γ-CuI (F-43m)
functional: HSEsol
Debye temperature θD: 182 K
experiment: Debye temperature = 168 K (polycrystal, calorimetric, adiabatic calorimetry from 5 K)